Q: What does PET-OMAD-S (machine-learned potential) give for a neutral Y vacancy in rock-salt YSb (space group Fm-3m) (32-atom cell, Y-rich)?
A: The E_form is 4.48 eV.

When undoped AlP (F-43m) is measured, the band gap is 2.45 eV (300 K, indirect).
Q: What does r²SCAN give for a neutral Al vacancy in wurtzite AlP (supercell of 36 atoms) (remark: doubtful: the moment doesn't fit the electron count, so bands are partly filled on this k-mesh)?
A: The calculated max. energy gap near E_F is 1.753 eV and the calculated energy gap between occupied and unoccupied states is 0.000 eV.

Task: estimate the r2SCAN+D3(BJ) result for a 2D slab of AsSbCl3I3 (space group P3) (thickness of 2 layers) (remark: doubtful).
Answer: ionization potential (IP) 6.99 eV

Q: What does LDA give for a (010)-oriented surface of SnSiO4 (space group Cmmm) (film thickness 6.5 Å)?
A: The calculated minimum direct energy gap is 1.415 eV.

As measured, GeSe (Pnma) has a work function of 5.27 eV (photoemission).
Q: What does rSCAN give for a 2D slab of rhombohedral GeSe (space group R3m) (thickness of 3 layers) (remark: doubtful)?
A: The work function Φ is 5.28 eV.

Task: estimate the TPSS result for the (11-20) surface of Zn2SSe (space group R3m) (7.8 Å film).
Answer: calculated energy gap 2.43 eV

Q: What does PBEsol give for CdZn5S4Te2 (space group Cm)?
A: The formation enthalpy is -0.61 eV/atom.

Task: estimate the HSE06@PBE result for a (100)-oriented surface of SiGeN2O (space group P21) (film thickness 9.7 Å).
Answer: ionization potential (IP) 7.74 eV

Experiment gives H2CdO2 (P-3m1) a band gap of 4.45 eV (nanostructure, 40 nm, optical absorption).
Q: What does PBE give for Ag on the Cd site in beta-H2CdO2 (1 in every 6, with +1% equibiaxial strain parallel to (0001) in the ordered crystal's frame)?
A: The calculated max. energy gap near E_F is 0.651 eV and the calculated energy gap between occupied and unoccupied states is 0.476 eV.

Task: estimate the PBE result for a (110)-oriented surface of ZrTiSi4 (space group F222) (film thickness 6.4 Å).
Answer: surface energy per unit area 1.95 J m-2

Q: What does SevenNet-l3i5+D3(BJ) (machine-learned potential) give for a 2D slab of WMoSe4 (space group Cc) (thickness of 2 layers)?
A: The cleaving energy is 0.58 J m-2.

Q: What does LDA give for a (001)-oriented surface of MnP-type PtGe (film thickness 9.3 Å) (remark: doubtful: it includes the strain energy of another functional's geometry)?
A: The surface energy per unit area is 1.63 J m-2.

Task: estimate the PBE result for Sn7S2Se5 (space group C2/m) (remark: doubtful: it includes the strain energy of another functional's geometry).
Answer: formation enthalpy -0.40 eV/atom

Q: What does PBE give for a (11-20)-oriented surface of PtSeTe (space group P3m1) (film thickness 7.8 Å)?
A: The density of states within about 0.2 eV of the Fermi energy is 0.703 states/eV per atom.

Task: estimate the SevenNet-0 (machine-learned potential) result for F on the O site in MgZnO2 (space group R-3m) (substituted fraction x = 1/14).
Answer: substitution energy E_sub 1.14 eV

Experimentally, Ba2CaB2O6 (C2/m) has a = 9.636, b = 5.432, c = 6.635 Å (crystal structure determination by diffraction, on the paper's own axes).
Task: estimate the PBEsol result for Ba2CaB2O6 (space group C2/m).
Answer: cell parameter a 9.676 Å, length of lattice vector b 5.435 Å, cell parameter along the c axis 6.609 Å, D_calc 4.762 g/cm^3, average distance from each atom to its closest neighbor 1.723 Å and β (conventional cell) 119.8 degrees

Task: estimate the PBEsol result for TiSiC2 (space group R3m).
Answer: calculated energy gap 1.22 eV

Task: estimate the LAK result for Cu substituting for Ni in L10 NiFe (space group P4/mmm) (25% Cu).
Answer: density of states within about 0.4 eV of the Fermi energy 0.494 states/eV per atom, spin polarisation of the electronic states near the Fermi level -51.39 %, total spin magnetic moment of the cell 13.5 Bohr magnetons and highest spin moment of any atom 2.932 Bohr magnetons

Q: What does r²SCAN give for a neutral Mg vacancy in MgCuAl2 (space group Cmcm) (supercell of 32 atoms)?
A: The density of states within about 0.4 eV of the Fermi energy is 0.274 states/eV per atom.

Task: estimate the PBEsol result for MgZnHf4N6I2 (space group I4/mmm).
Answer: K_0 124 GPa

Task: estimate the PBE result for Au3Bi (space group Pmmn).
Answer: density of states within about 0.2 eV of the Fermi energy 0.440 states/eV per atom

In experiments on HgSe (F-43m), a = 6.085 Å (zincblende, 293 K) and the density is 8.24 g/cm³ (tiemannite, calculated from X-ray cell).
Q: What does r²SCAN give for tiemannite (HgSe)?
A: The cell parameter a is 6.193 Å, the D_calc is 7.817 g/cm^3, the average distance from each atom to its closest neighbor is 2.682 Å and the minimum distance between any two atoms is 2.682 Å.

Q: What does r2SCAN+rVV10 give for Mo on the Ti site (site 2 of 2) in ZrTi4N5 (space group C2/m) (substituted fraction x = 1/12) (remark: doubtful: it includes the strain energy of another functional's geometry)?
A: The substitution energy E_sub is 3.06 eV.

Task: estimate the PBE result for a (111)-oriented surface of cuprite (Cu2O) (film thickness 12.5 Å).
Answer: surface energy per unit area 0.75 J m-2

Q: What does r²SCAN give for the (11-20) surface of PtHg2GaPb2 (space group R-3m) (9.5 Å film)?
A: The density of states within about 0.2 eV of the Fermi energy is 0.390 states/eV per atom.

Q: What does HSE03 give for a 2D slab of PtS2 (space group P-3m1) (thickness of 4 layers)?
A: The ionization potential (IP) is 5.67 eV.

Q: What does r²SCAN give for Fe substituting for In in zinc-blende InAs (space group F-43m) (1 in 16)?
A: The highest spin moment of any atom is 3.425 Bohr magnetons.

Q: What does PBE give for a (0001)-oriented surface of hexagonal close-packed Ru (film thickness 6.4 Å)?
A: The density of states within about 0.2 eV of the Fermi energy is 0.845 states/eV per atom.

Q: What does MACE-MPA-0 (machine-learned potential) give for a (010)-oriented surface of WMo (space group Cmmm) (film thickness 13.5 Å)?
A: The surface energy per unit area is 3.03 J m-2.

Task: estimate the revPBE result for a (100)-oriented surface of rutile SnO2 (film thickness 4.8 Å) (remark: doubtful: it includes the strain energy of another functional's geometry).
Answer: surface energy per unit area 0.91 J m-2

Task: estimate the SevenNet-l3i5 (machine-learned potential) result for a neutral Li interstitial in Ga2AlInAs2BiSb (space group Pm) (32-atom cell, from the pure elements).
Answer: E_form -0.53 eV

Task: estimate the r²SCAN result for Ta on the Zr site in ZrAl3 (space group C2/m) (substituted fraction x = 1/8).
Answer: substitution energy E_sub 1.06 eV